Calculations on hexagonal MoN₂Ti (P6̄m2) (at a pressure of 4 GPa) with r2SCAN yield a lowest optical phonon at the zone centre (negative if imaginary) of 169.5 cm⁻¹.
Calculations on rhombohedral GeSe (R3m) (+1% biaxial strain in the (0001) plane) with GW (G0W0@PBE) (remark: doubtful: the gap is so narrow that the bands may be crossed or inverted) yield a theoretical band gap of 0.1 eV. Measurements on unstrained GeSe (Pnma) find a band gap of 1.08 eV (powder, optical reflectance).
With PBEsol, we obtain for rhombohedral O₁₂Sc₄Ti₃ (R3̄) (remark: doubtful: it includes the strain energy of another functional's geometry) an energy of formation of -3.4 eV per atom.
With SevenNet-l3i5 (machine-learned potential), we obtain for O'3-sodium nickel oxide (C2/m) ((001)-plane biaxial strain: -1.2%) an energy relative to the unstrained cell of 1.856 meV/atom and a mean in-plane stress, positive in tension of -2.453 GPa.
Calculations on monoclinic Cl₆K₅Rb (C2/m) ((100)-plane biaxial strain: +2.25%) with PBE+D3 yield a theoretical band gap of 4.8 eV.
With PET-MAD-S 1.6+D3(BJ) (machine-learned potential), we obtain for cubic ordered Al₀.₇₅Sc₀.₂₅N (P4̄3m) (under uniaxial strain of +0.8% in the [110] direction) a volume of 11 Å³ per atom.
Calculations on WMoSe4 (P-6m2) (+1.2% biaxial strain in the (0001) plane) with PBE+D3(BJ) yield a lattice constant a of 3.319 Å, a lattice constant c of 12.70 Å, a density of 8.166 g/cm³, a mean distance to the nearest neighbour of 2.540 Å, a shortest distance from Se to its first shell of neighbours of 2.536 Å and a longest distance from Se to its first shell of neighbours of 2.543 Å.
Calculations on rhombohedral As₂HgK₄ (R3̄m) with LDA yield a volume of 35 Å³ per atom. Experimentally, As2HgK4 (R-3m) has a volume of 37.93 Å³/atom (diffraction).
With PBEsol, we obtain for zinc-blende mercury selenide ((001)-plane biaxial strain: +3%) a volume of 29 Å³ per atom. As measured, unstrained HgSe (F-43m) has a volume of 27.98 Å³/atom (diffraction).
With rigid-ion Morse (force field), we obtain for tetragonal ordered Mg₀.₅Zn₀.₅O (P4̄m2) ((001)-plane biaxial strain: +1.2%) an energy relative to the unstrained cell of 0.657 meV/atom and a mean in-plane stress, positive in tension of 0.715 GPa.
Calculations on rhombohedral Pt₂SiTeY₂ (R3m) with PET-OMat-S (machine-learned potential) yield an elastic constant C44 of 34.16 GPa, a Poisson's ratio (Hill average) of 0.338, a longitudinal speed of sound in a polycrystal of 3.871 km/s, a transverse speed of sound in a polycrystal of 1.916 km/s and an elastic Debye temperature of 224.7 K.
Calculations on 3C-silicon carbide with RPBE yield a theoretical band gap of 1.4 eV. When SiC (F-43m) is measured, the band gap is 2.3 eV (β, sphalerite, 298 K).
With PET-MAD-S 1.6+D3(BJ) (machine-learned potential), we obtain for Zn5SSe4 (R3m) (+1% biaxial strain in the (0001) plane, other dimensions held) an energy relative to the unstrained cell of 2.122 meV/atom and a mean in-plane stress, positive in tension of 1.528 GPa.
Calculations on paraelectric lithium niobate (at a pressure of 8 GPa) with PBEsol (remark: doubtful) yield a hole mass (harmonic mean over directions) of 0.815 m_e.
With PBE, we obtain for CuZnSe2 (R3m) (+1% biaxial strain in the (0001) plane) a volume of 22 Å³ per atom.
Calculations on cubic hafnium(IV) nitride (Fd3̄m) with PBE yield a mean electron mass of 0.25 electron masses.
With EAM (force field), we obtain for tetragonal Fe₆Pd₅Pt (P4/mmm) (under uniaxial strain of -0.8% in the [100] direction) an energy relative to the unstrained cell of 0.402 meV/atom and a uniaxial stress, positive in tension of -1.212 GPa.
Calculations on cubic AlAuLu (F4̄3m) with r2SCAN yield a lowest optical phonon at the zone centre (negative if imaginary) of 127.6 cm⁻¹.
With HSE06@PBE, we obtain for monoclinic AlGa₂Sb₃ (Cm) a theoretical band gap of 0.9 eV.
With PBEsol, we obtain for orthorhombic S₅Ta₂ (Pmmn) a density of 4.646 g/cm³, a mean distance to the nearest neighbour of 2.256 Å, a lattice constant a of 4.573 Å, a lattice constant b of 14.57 Å, a lattice constant c of 5.601 Å and a mean distance from the S site to its first shell of neighbours of 2.552 Å.
Calculations on a sheet of antimony sulfide (uniaxial strain of -1.6% parallel to the shortest primitive vector) with HSE06@PBE yield an electron affinity of 4.9 eV.
With PBEsol, we obtain for CsCl-type CsI (Pm-3m) a volume of 46 Å³ per atom. Measurements on it find a volume of 47.62 Å³/atom (diffraction).
Calculations on CsNaLi2Cl6 (P4/mmm) (at 4.5 GPa) with vdW-DF2 yield a density of states within about 0.2 eV of the Fermi level of 1.321 states/eV per atom.
With WC, we obtain for orthorhombic sodium iron trifluoride (Cmcm) a density of states within about 0.2 eV of the Fermi level of 0.655 states/eV per atom, a spin polarisation near the Fermi level of -100 % and a largest spin moment on one atom of 3.554 μB. Measurements on NaFeF3 (Pnma) find an ordered moment of 4.25 μB (for Fe, at 2 K, by neutron diffraction, on a powder).
With PBE, we obtain for monoclinic HfO₆Zr₂ (C2) (uniaxially strained by -3% along [001], zero transverse strain) (remark: doubtful) a hole mass (harmonic mean over directions) of 1.980 m_e.
Calculations on rock-salt lead selenide (Fm3̄m) ((111)-plane biaxial strain: -1%) with GW (G0W0@LDA) yield a theoretical smallest direct gap of 0.485 eV. In experiments on unstrained PbSe (rocksalt, Fm-3m), the smallest direct gap is 0.29 eV (300 K, direct).
With PBE, we obtain for orthorhombic O₁₀Ta₃V (Amm2) ((100)-plane biaxial strain: +1.5%) an energy relative to the unstrained cell of 4.442 meV/atom and a mean in-plane stress, positive in tension of 3.077 GPa.
With PBEsol, we obtain for pretulite (scandium phosphate) ((001)-plane biaxial strain: -1%) (remark: doubtful) a mean electron mass of 2.08 electron masses.
Calculations on cubic ordered Na₀.₇₅Rb₀.₂₅F (Pm3̄m) with PBE+D3 yield an energy of formation of -2.6 eV per atom.
With RPBE, we obtain for rhombohedral Al₂HfO₆Sr (R32) (at a pressure of 4.5 GPa) a volume of 10 Å³ per atom.
With LDA, we obtain for trigonal Mo₂S₇SeSn₂ (P3m1) a density of states within about 0.4 eV of the Fermi level of 0.206 states/eV per atom.
Calculations on orthorhombic Ag₂Cu₇Ir₂Ni (Pmm2) with PBE yield a density of states within about 0.4 eV of the Fermi level of 0.656 states/eV per atom.